DFT results

In experiments on ZnO (P63mc), the ionisation energy is 7.92 eV. At the r²SCAN-L level, the (1 0 0) face of orthorhombic zinc oxide (ZnO) in Pnma (14.2 Å thin film) shows an ionization energy of 5.7 eV.
According to SOGGA, Cd incorporated on the Al sublattice in cubic Pt$_3$Al in Pm$\bar{3}$m (substitution level 1/8) has a DOS near E$_F$ (about ±0.4 eV) of 0.615 states/eV per atom.
At the SevenNet-l3i5 (machine-learned potential) level, tetragonal Zn$_4$S$_3$Te in I$\bar{4}$2m shows an isotropic shear modulus μ (Hill approximation) of 24.22 GPa, a Hill-averaged Young's modulus of 64.29 GPa, a stiffness matrix element C11 of 81.38 GPa, a stiffness matrix element C12 of 51.71 GPa, a stiffness matrix element C13 of 52.30 GPa and a stiffness matrix element C33 of 82.96 GPa.
At the BEEF-vdW level, the (10$\bar{1}$0) face of hexagonal Ca$_2$RhZn$_3$ in P6$_3$/mmc (13.8 Å thin film) shows an electron work function of 2.8 eV.
According to r²SCAN, a neutral vacancy on the Bi sublattice (site 1 of 2) in rhombohedral barium bismuthate (BaBiO$_3$) in R3 (cell size N$_{atoms}$ = 30) (remark: doubtful: the moment doesn't fit the electron count, so bands are partly filled on this k-mesh) has a total spin magnetic moment of the cell of 1.869 μB and a largest local spin magnetic moment μ$_{spin}$ of 0.569 μB.
When La2CoPtO6 (P21/c) is measured, a = 5.574, b = 5.669 Å (130 K, time-of-flight neutron powder diffraction, on the paper's own axes). According to PBEsol, double perovskite La$_2$CoPtO$_6$ has a lattice parameter a of 5.452 Å, a length of lattice vector b of 5.785 Å, a c of 9.475 Å, a ρ$_{calc}$ of 8.497 g/cm^3, an average nearest-neighbor distance ⟨d$_{NN}$⟩ of 2.096 Å and a cell angle beta (conventional cell) of 124.8 degrees.
At the PBEsol level, Ca incorporated on the Na sublattice (site 1 of 2) in monoclinic Na$_2$InRhO$_4$ in P2/m (substitution level 1/8) (remark: doubtful) shows a total spin magnetic moment of the cell of 0.289 μB and a largest local spin magnetic moment μ$_{spin}$ of 0.057 μB.
At the LDA level, the (100) surface of AgPbSeF in P4/nmm (8.2 Å film) shows a theoretical bandgap energy of 1.3 eV.
According to PBEsol, a (110)-oriented slab of lead dioxide (PbO$_2$) (approx. thickness 9 Å, S instead of the outermost O) has a CBM depth below vacuum of 6.0 eV.
At the r²SCAN level, the (0 1 0) face of monoclinic Ga$_5$NPAs$_3$ in Cm (5.7 Å thin film) shows an ionization energy of 5.5 eV.
At the MACE-MPA-0 (machine-learned potential) level, a neutral vacancy on the Co sublattice in C15 YbCo$_2$ (24-atom host supercell, Co-rich regime) shows a formation energy of 1.2 eV.
At the r²SCAN level, the (11$\bar{2}$0) face of rhombohedral La$_2$CoNiO$_6$ in R$\bar{3}$ (8.1 Å thin film) shows an average nearest-neighbor distance ⟨d$_{NN}$⟩ of 1.969 Å, a film thickness t from the outermost nuclear positions of 7.490 Å and a separation of the closest pair of atoms of 1.756 Å.
At the r²SCAN level, Mg incorporated on the Sc sublattice in monoclinic ScTi$_2$InC in P2/m (substitution level 1/6) shows a lattice parameter a of 4.260 Å, a length of lattice vector b of 4.261 Å, a c of 4.452 Å, an average bond length at the dopant site (2 nearest neighbors) of 2.203 Å and a volumetric strain based on volume per atom of -0.527 %.
At the PBEsol level, the (1 1 0) face of tetragonal IrRhCoAl$_3$ in P4mm (6.2 Å thin film) shows a DOS near E$_F$ (about ±0.2 eV) of 0.612 states/eV per atom, a spin polarization around the Fermi energy of -12.84 % and a largest local spin magnetic moment μ$_{spin}$ of 0.320 μB.
At the r²SCAN+rVV10 level, a neutral Nb vacancy (site 2 of 3) in TiNbO4 in Cm (36-atom cell) shows a DOS near E$_F$ (about ±0.4 eV) of 0.341 states/eV per atom.
At the rVV10 level, trigonal Hf$_3$Ti$_2$S$_2$Se$_8$ in P3m1 shows a DOS near E$_F$ (about ±0.4 eV) of 0.269 states/eV per atom.
According to SOGGA, a (110)-oriented slab of CaLaPdAu (approx. thickness 10 Å, Cu instead of the outermost Au) has an electron work function of 2.6 eV.
According to r²SCAN+D3(BJ), a neutral H interstitial defect in monoclinic Zr$_2$VS$_4$Te$_2$ in Cm (cell size N$_{atoms}$ = 27) has a DOS near E$_F$ (about ±0.4 eV) of 0.268 states/eV per atom, a spin polarization around the Fermi energy of 57.46 %, a total spin magnetic moment of the cell of 4.94 μB and a largest local spin magnetic moment μ$_{spin}$ of 1.715 μB.
At the GAM level, In incorporated on the Sr sublattice in orthorhombic perovskite strontium zirconate in Pnma (substitution level 1/8) shows a total spin magnetic moment of the cell of 0.999 μB and a largest local spin magnetic moment μ$_{spin}$ of 0.429 μB.
According to PET-OMat-S (machine-learned potential), a neutral Ni vacancy (site 2 of 3) in PdNi3N in C2/m (30-atom cell, from the pure elements) has a formation energy of 0.8 eV.
At the r²SCAN level, the (1 1 0) face of tetragonal MnAgAl$_2$ in P4/mmm (9.8 Å thin film) shows a largest local spin magnetic moment μ$_{spin}$ of 3.813 μB.
According to PBEsol, Ge incorporated on the Cd sublattice in hexagonal cadmium sulfide (substitution level 1/18) has an energy of substitution of 1.5 eV.
At the HSE06 level, Cd incorporated on the Lu sublattice in tetragonal LuBi$_2$O$_4$I in P4/mmm (substitution level 1/4) shows a theoretical max. energy gap near E$_F$ of 2.346 eV and a theoretical energy gap between occupied and unoccupied states of 0.000 eV.
According to HISS, the (100) surface of CuSn2GaO4 in C2/m (11.3 Å film) has a theoretical bandgap energy of 2.3 eV.
At the LDA level, a neutral vacancy on the In sublattice (site 2 of 2) in monoclinic In$_2$BiSbTe$_4$ in P2/m (pure-element reservoirs, 32-atom supercell) (remark: doubtful) shows a formation energy of 0.3 eV.
According to r²SCAN, orthorhombic Co$_7$Cu$_2$Ag in Amm2 has a DOS near E$_F$ (about ±0.4 eV) of 0.764 states/eV per atom, a spin polarization around the Fermi energy of -65.87 %, a largest local spin magnetic moment μ$_{spin}$ of 1.913 μB and a mixing enthalpy with respect to Amm2 Co$_7$Ag$_3$ and Amm2 Co$_7$Cu$_3$ of 10.55 meV per atom.
According to r²SCAN+D4, a neutral As vacancy in SrAuAs in P63/mmc (24-atom cell) (remark: doubtful) has a total spin magnetic moment of the cell of 0.333 μB and a largest local spin magnetic moment μ$_{spin}$ of 0.016 μB.
According to r²SCAN, Ti5Re2Mo in Pmm2 has a ΔH$_f$ of -0.2 eV/atom.
According to MACE-MPA-0 (machine-learned potential), the (1 1 0) face of tetragonal HfAuAg in P4/mmm (5.0 Å thin film) has a surface energy γ of 1.0 J m⁻².
According to sX-LDA, the (1 0 0) face of tetragonal RbKMgH$_4$ in I4mm (8.1 Å thin film) (remark: doubtful: it includes the strain energy of another functional's geometry) has a surface energy γ of 0.4 J m⁻².
At the PBEsol level, tetragonal Ni$_4$In$_2$SnBi$_5$ in P$\bar{4}$2m shows a theoretical bandgap energy of 0.0 eV.
At the HISS level, BaMgBiH in P3m1 shows a theoretical minimum direct band gap of 2.547 eV and a directionally averaged hole effective mass (harmonic mean) of 0.348 m0.